## SiGe [Ama2], +0.8% uniaxial strain along [100]
r²SCAN results
energy relative to the unstrained cell: 0.616 meV/atom
uniaxial stress, positive in tension: 1.244 GPa

## In<sub>3</sub>GaTe<sub>2</sub>Se<sub>2</sub> [P3m1], (0001) in-plane biaxial strain of -1.2%
r²SCAN+rVV10 results
energy relative to the unstrained cell: 2.235 meV/atom
mean in-plane stress, positive in tension: -0.974 GPa

## rutile SnO2 [P42/mnm]
GGA-PBE results
volume: 13.0 Å³ per atom
experiment: volume = 11.91 Å³/atom (diffraction)

## Fe<sub>3</sub>Ni<sub>3</sub>C<sub>2</sub> (iron nickel carbide) [C2], -3% [001] uniaxial strain
GGA-PBEsol results
longest distance from Fe to its first shell of neighbours: 1.884 Å
mean transverse strain: 1.084 %

## TaWS4 [P-6m2]
LAK results
density of states within about 0.2 eV of the Fermi level: 0.361 states/eV per atom

## cubic KCrF<sub>3</sub>, under 2 GPa
GGA-PBEsol results
volume: 13.7 Å³ per atom
experiment: KCrF3 (I4/mcm) at ambient pressure: volume = 14.69 Å³/atom (diffraction)

## SrCa<sub>2</sub>F<sub>6</sub> (strontium calcium fluoride) [P-3m1]
GGA-PBEsol results
theoretical smallest direct gap: 7.211 eV

## ordered Sn<sub>0.1</sub>Ge<sub>0.1</sub>Si<sub>0.8</sub> [R3m]
HSEsol results
theoretical band gap: 0.46 eV

## Mo<sub>4</sub>MnFeB<sub>4</sub> (molybdenum manganese iron boride) [P4/m], (001) in-plane biaxial strain of +3%
GGA-PBEsol results
lattice constant a: 5.895 Å
lattice constant c: 3.066 Å
density: 8.382 g/cm³
mean distance to the nearest neighbour: 2.155 Å
shortest distance from Fe to its first shell of neighbours: 2.386 Å
longest distance from Fe to its first shell of neighbours: 2.386 Å

## RbKAs<sub>2</sub>F<sub>12</sub> [P-1], (001) in-plane biaxial strain of -1.6%
HSE06@PBE results
theoretical band gap: 7.81 eV

## YCrGe2 [Cmcm]
PET-OMat-S (machine-learned potential) results
formation energy: -0.30 eV per atom

## zinc-blende AlP [F-43m]
GW (G0W0@PBE) results
theoretical band gap: 2.28 eV
experiment: band gap = 2.52 eV (zincblende, 300 K, indirect)

## K<sub>2</sub>GdIn<sub>7</sub> intermetallic [Cmcm]
PBE+U results
lattice constant a: 4.994 Å
lattice constant b: 11.98 Å
lattice constant c: 20.05 Å

## LuAl<sub>2</sub>GaO<sub>6</sub> (lutetium aluminum gallium oxide) [R3]
r²SCAN results
theoretical smallest direct gap: 4.846 eV

## rhombohedral LaAlO<sub>3</sub> [R-3c], +2.4% [1-100] uniaxial strain
LDA results
mean transverse strain: -0.561 %

## Pb2HfTiO6 [Fm-3m], +1.5% biaxial strain in the (001) plane
r²SCAN results
volume: 13.2 Å³ per atom